Calculated properties

Q: What does MACE-MPA-0 (machine-learned potential) give for TaNbS5 (P21/m) (remark: doubtful: it relaxed to a cell whose proportions differ from the given one's by over 8%)?
A: The volume is 31.0 Å³ per atom.

Q: What does PBE+D3(BJ) give for MgSnO<sub>2</sub> (P4mm) (2 GPa)?
A: The volume is 15.9 Å³ per atom.

Task: estimate the PBE result for TiV3O8 (Pmmm).
Answer: volume 10.1 Å³ per atom

Task: estimate the PBE result for sulvanite-type Cu3TaS4 (P-43m).
Answer: volume 21.5 Å³ per atom

Task: estimate the MEAM (force field) result for L12 NiPt<sub>3</sub> (Pm-3m) (-1.2% isotropic strain within the (110) plane).
Answer: volume 13.9 Å³ per atom

Q: What does PBEsol give for SrBi (Cmcm) (6 GPa)?
A: The volume is 31.1 Å³ per atom.

Task: estimate the CHGNet 0.3.0 (machine-learned potential) result for WNbAl<sub>6</sub> (C2/m) (8 GPa).
Answer: volume 14.6 Å³ per atom

Q: What does PBE give for Ti2NBr (Pmm2)?
A: The volume is 14.3 Å³ per atom.

Task: estimate the PET-OMat-S (machine-learned potential) result for L21 CrCo<sub>2</sub>Al.
Answer: volume 11.6 Å³ per atom

Task: estimate the MACE-MPA-0 (machine-learned potential) result for HfWN2 (P-6m2).
Answer: volume 13.2 Å³ per atom

Q: What does PBE give for tetragonal PbTiO3 (P4mm) (+2% biaxial strain in the (110) plane) (remark: doubtful: it relaxed to a cell whose proportions differ from the given one's by over 8%)?
A: The volume is 14.5 Å³ per atom.
In the lab, unstrained PbTiO3 (P4mm) shows a volume of 12.62 Å³/atom (298 K, diffraction).

Q: What does AM05 give for rocksalt PbSe?
A: The volume is 28.7 Å³ per atom.
As measured, it has a volume of 28.71 Å³/atom (diffraction).